First-principles data

At the r²SCAN+rVV10 level, LaRuI (P63/mmc) shows a highest magnetic moment on any atom of 0.52 μ_B, a μ0M of 0.06 T, a magnitude of the spin polarization at the Fermi level of 36 % and an E(lowest non-FM order) − E(FM) of -1 meV per magnetic atom.

According to r²SCAN, LaYNiMnO6 (P21) (remark: the magnetic order is undecided) has a highest magnetic moment on any atom of 2.60 μ_B, a μ0M of 0.52 T and an E(lowest non-FM order) − E(FM) of 0.0 meV per magnetic atom.

According to PBEsol, α-NaMnO2 (C2/m) has a highest magnetic moment on any atom of 3.01 μ_B, a μ0M of 0.00 T and an E(lowest non-FM order) − E(FM) of -139 meV per magnetic atom. Measurements on it find an ordered moment of 2.92 μB (for Mn, neutron powder diffraction).

According to r²SCAN, ScCoSn (P42/mmc) has a highest magnetic moment on any atom of 0.93 μ_B, a μ0M of 0.00 T, a magnitude of the spin polarization at the Fermi level of 0.0 % and an E(lowest non-FM order) − E(FM) of -32 meV per magnetic atom.

At the r²SCAN+U level, Li3Fe2V3O8 (P-1) shows a highest magnetic moment on any atom of 3.39 μ_B, a μ0M of 0.16 T and an E(lowest non-FM order) − E(FM) of -59 meV per magnetic atom.

According to r²SCAN+U, CoFeF6 (P21/c) has a highest magnetic moment on any atom of 4.07 μ_B, a μ0M of 0.00 T and an E(lowest non-FM order) − E(FM) of -146 meV per magnetic atom.

According to r²SCAN, Zr2Mn2TlAl (Cmcm) has a highest magnetic moment on any atom of 3.56 μ_B, a μ0M of 0.00 T, a magnitude of the spin polarization at the Fermi level of 0.0 % and an E(lowest non-FM order) − E(FM) of -38 meV per magnetic atom.

At the r²SCAN+D4 level, ordered NbSe1.5S0.5 (P3m1) (remark: the magnetic order is undecided) shows a highest magnetic moment on any atom of 0.51 μ_B, a μ0M of 0.15 T, a magnitude of the spin polarization at the Fermi level of 59 % and an E(lowest non-FM order) − E(FM) of 1 meV per magnetic atom.